Within hybrid DFT (HSE06), RhIr2Fe [I-4m2] (P = 6 GPa) is found to have a magnetization M of 0.99 μ_B/atom.
θ-MnN [I4/mmm] (-1.5% uniaxial strain along [110]) was studied in hybrid DFT (HSE06), where its magnetization M equals 0.00 μ_B/atom.
Within vdW-DF-C09, CoBaSO [P2_1/m] is found to have a magnetization M of 0.00 μ_B/atom.
Within PBEsol+SOC, PtCoCaO6 [P312] is found to have a magnetization M of 0.27 μ_B/atom.
SnCoFeMn [Pmmm] was studied in OFR2, where its magnetization M equals 1.60 μ_B/atom. Experimentally, SnCoFeMn (alloy, F-43m) has a saturation moment per atom of 1.01 μB (SQUID magnetometry).
triiron silicide [Fm-3m] was studied in rMS-RPBEl, where its magnetization M equals 1.26 μ_B/atom. In experiments on it, the saturation moment per atom is 1.2 μB (DO3, extrapolated to 0 K).
CrZnF6 [R-3] was studied in PBEsol+SOC, where its magnetization M equals 0.25 μ_B/atom.
Within PBEsol+SOC, Ti4TaCN4 [P3m1] (remark: doubtful: the run may have ended in a false, metastable or unconverged electronic or spin state) is found to have a magnetization M of 0.16 μ_B/atom.
full-Heusler GaCo2Ti was studied in DFT-LDA, where its magnetization M equals 0.17 μ_B/atom. In the lab, it shows a saturation moment per atom of 0.1875 μB.
AlCrSe3 [Cmc2_1] was studied in DFT (r2SCAN), where its magnetization M equals 0.60 μ_B/atom.
NiFe2Mn [R-3m] was studied in optB86b-vdW, where its magnetization M equals 2.18 μ_B/atom.
ilmenite-type NiMnO3 (ε_biax = -1% in the (0001) plane) was studied in vdW-DF-cx, where its magnetization M equals 0.20 μ_B/atom. Experimentally, unstrained NiMnO3 (R-3) has a saturation moment per atom of 0.088 μB (298 K, room temperature, not ground state).
Within DFT-LDA, IrCoAl2 [Fm-3m] (on the lattice of IrRhAl2) is found to have a magnetization M of 0.00 μ_B/atom.
MoTeS4 [P2/m] (ε_biax = +2% in the (100) plane) was studied in PBEsol+SOC, where its magnetization M equals 0.32 μ_B/atom.
InNiFeNb [Imm2] was studied in MS-B86bl, where its magnetization M equals 0.49 μ_B/atom.
Within r2SCAN+rVV10, PdCo3Ni2 [P-6m2] ((11-20) biaxial strain, ε∥ = -1.5%, ε⊥ = 0) is found to have a magnetization M of 1.24 μ_B/atom.